Simulation summary

PBE+U predicts that gaspéite (nickelous carbonate) has a maximum atom-resolved spin moment of 1.800 μ_B. Experiment gives it an ordered moment of 1.9 μB (for Ni, at 4.5 K, by neutron diffraction, on a powder). GGA-PBEsol gives Ru3HgC in Pm-3m ([110] axis strained by -3%, remaining dimensions unchanged) (remark: doubtful) a maximum atom-resolved spin moment of 0.000 μ_B. PBEsol+U predicts that NaNdO2 in I4_1/amd (remark: not the ground state; doubtful: the cell isn't fully relaxed) has a maximum atom-resolved spin moment of 2.911 μ_B. GGA-PBE predicts that La2Ni4Ge3P in P4mm has a maximum atom-resolved spin moment of 0.000 μ_B. GGA-PBE predicts that Hf5Ni9As7 in Amm2 has a maximum atom-resolved spin moment of 0.000 μ_B. rev-vdW-DF2 predicts that CrAlCl6 in R3 has a maximum atom-resolved spin moment of 2.819 μ_B. DFT-LDA predicts that double perovskite barium nickel tungstate has a maximum atom-resolved spin moment of 1.576 μ_B. In the lab, it shows an ordered moment of 2.3 μB (perovskite, for Ni, neutron diffraction). GGA-PBE predicts that Hf4Nb5Fe4Sn in I4/mcm has a maximum atom-resolved spin moment of 1.300 μ_B. r²SCAN gives MnCl2 (manganous chloride) in C2/m a maximum atom-resolved spin moment of 4.515 μ_B. PBE0 predicts that Na5CoSO2 in P4/mmm (under biaxial strain of -1.5% in the (001) plane) has a maximum atom-resolved spin moment of 1.943 μ_B. HSE gives half-Heusler ErNiSb in F-43m a maximum atom-resolved spin moment of 3.016 μ_B. GGA-PBE predicts that VWO5 in Pmn21 (spins ferromagnetic) has a maximum atom-resolved spin moment of 0.535 μ_B. GGA-PBEsol predicts that KEuHfWO6 in F-43m has a maximum atom-resolved spin moment of 6.732 μ_B. GGA-PBE predicts that thortveitite-type manganese(II) pyrovanadate (+3% equibiaxial strain in (100), other strain components zero) has a maximum atom-resolved spin moment of 4.323 μ_B, an E_strain of 15.82 meV/atom and a ⟨σ_∥⟩ (tension positive) of 6.537 GPa. Measurements on unstrained Mn2V2O7 (alpha, triclinic, P-1) find an ordered moment of 5.19 μB (single crystal, for Mn, 4 K, single-crystal neutron diffraction refinement). r²SCAN predicts that BaNi2P2O8 in R-3 (under biaxial strain of +1% in the (10-10) plane) has a maximum atom-resolved spin moment of 1.689 μ_B. Experimentally, unstrained BaNi2P2O8 (R-3) has an ordered moment of 2 μB (for Ni, 4.2 K, neutron diffraction). r²SCAN gives Ag2TlCrF6 in P4/mnc a maximum atom-resolved spin moment of 2.870 μ_B. r²SCAN predicts that Rb2B2VO6 in R-3m has a maximum atom-resolved spin moment of 1.040 μ_B. PBE+U gives MnNiCr2O6 in R3 a maximum atom-resolved spin moment of 3.450 μ_B. r²SCAN gives CuNiTi2F11 in C2/m a maximum atom-resolved spin moment of 1.780 μ_B. r2SCAN+rVV10 gives CrNbO4 in I-4m2 (-0.5% biaxial strain in the (110) plane) a maximum atom-resolved spin moment of 2.847 μ_B. HSEsol predicts that Li3CrS4 in P-43m has a maximum atom-resolved spin moment of 1.280 μ_B. BLYP gives MgCr2O4 (magnesium chromite) in Fd-3m (ε_[111] = -2.4%, uniaxial) (remark: not the ground state) a maximum atom-resolved spin moment of 2.769 μ_B. Measurements on unstrained MgCr2O4 (Fd-3m) find an ordered moment of 2.63 μB (for Cr, 4.2 K). PBE+U gives SrAsFeMnO6 in R3 a maximum atom-resolved spin moment of 4.176 μ_B. GGA-PBE predicts that RbNiCl3 in P63/mmc (+2% uniaxial strain along [0001], other dimensions held) has a maximum atom-resolved spin moment of 1.491 μ_B, an E_strain of 1.177 meV/atom and a σ_uniaxial (tensile > 0) of 0.971 GPa. In the lab, unstrained RbNiCl3 (P63/mmc) shows an ordered moment of 1.3 μB (for Ni, at a low temperature, by neutron scattering).